DFT results

With PET-OMat-S (machine-learned potential), we obtain for LiPt6Pd in P4/mmm a bulk modulus of 202 GPa.
Calculations on NbScSr2O6 in P4/mmm with MACE-MPA-0 (machine-learned potential) yield a bulk modulus of 147 GPa.
Calculations on Zn2SeTe in P2 with Stillinger-Weber (force field) (remark: doubtful: it relaxed to a cell whose proportions differ from the given one's by over 8%) yield a bulk modulus of 93 GPa.
With PBEsol, we obtain for Pt3Cd in Pm-3m a bulk modulus of 225 GPa.
With PBE, we obtain for 3C-metallic silver a bulk modulus of 91 GPa. As measured, Ag (Fm-3m) has a bulk modulus of 103.8 GPa (300 K, adiabatic).
Calculations on w-boron nitride with PET-OMat-S (machine-learned potential) yield a bulk modulus of 360 GPa. Experiment gives it a bulk modulus of 400 GPa (wurtzite, 300 K).
Calculations on Hg4S3Se in P3m1 with PBEsol yield a bulk modulus of 57 GPa.
With PBE+D3(BJ), we obtain for alpha-tin(II) oxide (started as Cmce) a bulk modulus of 41 GPa. Experimentally, SnO (P4/nmm) has a bulk modulus of 35 GPa (powder, energy-dispersive X-ray diffraction under pressure).
Calculations on Sn3Ge4SeTe6 in Cm with PET-MAD-S 1.6 (machine-learned potential) yield a bulk modulus of 28 GPa.
With PET-OMat-S (machine-learned potential), we obtain for TaSiC2 in P6_3mc a bulk modulus of 190 GPa.
With r²SCAN+rVV10, we obtain for rock-salt tantalum(IV) carbide in Fm-3m a bulk modulus of 346 GPa. Measurements on it find a bulk modulus of 344 GPa (room-temperature experiment of Brown et al. 1966).
Calculations on diamond-cubic germanium in Fd-3m with PBE yield a bulk modulus of 60 GPa. In experiments on it, the bulk modulus is 77 GPa (diamond cubic).
Calculations on Bi2AlIn in R3m (on the lattice of InAlSb2) with PET-MAD-S 1.6 (machine-learned potential) yield a bulk modulus of 59 GPa.
Calculations on cubic strontium zirconium trioxide (at 4.5 GPa) with PBEsol yield a bulk modulus of 184 GPa. Experimentally, SrZrO3 (Pnma) at ambient pressure has a bulk modulus of 157 GPa (powder, quoted from McKnight et al. and Knight and Bull).
Calculations on TiMoB3 in Cmcm with SevenNet-0 (machine-learned potential) yield a bulk modulus of 273 GPa.
With PET-OMat-S (machine-learned potential), we obtain for CrTiN2 in P3m1 a bulk modulus of 182 GPa.
With PBEsol, we obtain for BaPbZr2O6 in Pmm2 a bulk modulus of 144 GPa.
With PET-OMat-S (machine-learned potential), we obtain for Fe5Mn3 in Cmm2 a bulk modulus of 158 GPa.
Calculations on FeVB8 in P2/m with MACE-MPA-0 (machine-learned potential) yield a bulk modulus of 286 GPa.
With PET-MAD-S 1.6 (machine-learned potential), we obtain for MoNb5C3As3 in P3m1 a bulk modulus of 200 GPa.
With PBEsol, we obtain for ZnCd3S3Se in R3m a bulk modulus of 62 GPa.
Calculations on Sc6AlB2Sb in P4/mmm with PET-OMAD-S (machine-learned potential) yield a bulk modulus of 82 GPa.
With MACE-MPA-0 (machine-learned potential), we obtain for In2AlPSb2 in P3m1 a bulk modulus of 49 GPa.
Calculations on GaTlZnO4 in R3m with SevenNet-l3i5+D3(BJ) (machine-learned potential) yield a bulk modulus of 148 GPa.